When tetragonal Li3 O4 Pa1 (I4/mmm) is calculated with r2SCAN, the net magnetic moment is 0.00 μB/atom. When KMoO2 (R-3m) is calculated with r2SCAN+U, the formation energy is -1.92 eV/atom. When cubic ordered Ta3In0.5Ga0.5 (Pm-3) is calculated with r2SCAN, the density is 14.72 g/cm³, the energy above competing phases is 102 meV/atom, the cohesive energy is 6.63 eV/atom and the states at Fermi level is 1.52 per eV per atom. We ran r2SCAN on orthorhombic Cu2 Ni3 Sb3 Sr1 (Cmcm) and found that its net magnetic moment is 0.00 μB/atom. When triclinic Cl1 I3 Th1 (P-1) is calculated with r2SCAN+rVV10, the density is 5.91 g/cm³, the energy above competing phases is 17 meV/atom and the cohesive energy is 4.09 eV/atom. When monoclinic LiH4BO4 (lithium metaborate dihydrate) (C2) is calculated with vdW-DF-cx, the formation energy is -1.58 eV/atom. Experimentally, LiH4BO4 (Pbca) has a formation enthalpy of -1627.5 kJ/mol. We ran HSE06 on trigonal ordered K1.5Li0.5CrO4 (P-3m1) and found that its computed least direct gap is 4.42 eV. We ran PBE+U linear response, Monte Carlo on orthorhombic Ag1 F7 Ru1 (Imma) (transition: Néel) and found that its Néel temperature by linear response is 23 K. We ran r2SCAN+U on monoclinic K8 Mo3 Ni2 O16 (C2) and found that its formation energy is -1.89 eV/atom. When trigonal Ag1 Bi1 P2 S6 (P-31c) is calculated with HSE06, the computed least direct gap is 2.83 eV. Measurements on Ag1 Bi1 P2 S6 (P-1) find a band gap of 1.7 eV (powder, 295 K, diffuse reflectance). When monoclinic Cu2 Mn3 O8 (C2/m) (compare: mixture) is calculated with PBE, the volume in PBE is 10.31 Å³ per atom, the formation energy in PBE is -1.318 eV per atom and the largest moment on an atom in PBE is 2.39 μB. Experiment gives it a volume of 10.04 Å³/atom (diffraction). When tetragonal Cd1 N4 Sr3 Ti1 (P4/nmm) is calculated with r2SCAN, the density is 4.98 g/cm³, the energy above competing phases is 36 meV/atom and the cohesive energy is 4.38 eV/atom.